Computed values

| Crystal | Space group | Case | Functional | Remark | Result | expt. |
|---|---|---|---|---|---|---|
| hexagonal NiAuO₂ | P6₃/mmc, No. 194 | - | MACE-MPA-0 (machine-learned potential) | - | lowest Γ-point phonon frequency excluding acoustic modes (imaginary reported as negative) 53.51 cm-1 | - |
| trigonal Zn₅MgS₃Se₃ | P3m1, No. 156 | biaxially strained by -1.2% in the (0001) plane | DD-RSH-CAM | - | calculated energy gap 3.42 eV | - |
| trigonal Zn₄Mg₂SeTe₅ | P3m1, No. 156 | - | PET-OMAD-S (machine-learned potential) | - | lowest Γ-point phonon frequency excluding acoustic modes (imaginary reported as negative) 23.38 cm-1; isotropic average of the lattice thermal conductivity tensor at 300 K 5.130 W/m·K; basal-plane (⊥ c) lattice thermal conductivity at T = 300 K 5.415 W/m·K; lattice thermal conductivity in the c direction at 300 K 4.559 W/m·K; mean κ_lat of the monoisotopic crystal at T = 300 K 5.279 W/m·K | - |
| rhombohedral PbSrNa₂I₆ | R3, No. 146 | - | PBEsol+D3 | - | Debye temperature derived from elastic moduli 95.56 K | - |
| vacancy-ordered double perovskite SnRb₂Cl₆ | - | +1% strain applied along the [001] axis | RS-DDH | - | calculated energy gap 5.47 eV | unstrained SnRb2Cl6 (Fm-3m): optical gap 4.42 eV (powder, diffuse reflectance) |
| rhombohedral double perovskite TaBiBa₂O₆ | - | biaxially strained by +1% in the (101̄0) plane | HISS | doubtful: the cells may differ in a second way, such as a distortion that only some of them made, so their differences needn't come from the stated change | calculated smallest valence-to-conduction band gap at the same k-point 4.071 eV | TaBiBa2O6 (R-3): band gap 3.2 eV (film, 40 nm, optical absorption) |
| ZnRh2In | Fm-3m | - | r²SCAN | - | crystal density 10.76 g/cm^3; average nearest-neighbour interatomic distance 2.685 Å; unit-cell parameter a 6.201 Å; average distance from the Zn site to its 8 nearest neighbors 2.685 Å | - |
| Cd5Se4Te | R3m | - | PET-OMat-S (machine-learned potential) | - | V/N 31.1 Å^3/atom | - |
| CrRu2Ga | Fm-3m | on the lattice of CrMn2Ga | r²SCAN | doubtful | magnetic moment 0.40 μB per atom | - |
| monoclinic MoTa₄Ti | C2/m, No. 12 | - | GGA-PBEsol | - | calculated energy gap 0.00 eV | - |
| cubic PtZnSb | F4̄3m, No. 216 | - | GGA-PBEsol | - | DOS near EF (about ±0.2 eV) 0.338 states/eV per atom; Fermi velocity averaged over the Fermi surface 9.383 10⁵ m/s; ħω_p (directional average) 6.531 eV; bulk resistivity × MFP, directional mean 11.61 10⁻¹⁶ Ω m² | - |
| monoclinic Sn₃PdY₂ | Cm, No. 8 | - | r²SCAN | - | calculated energy gap 0.00 eV | - |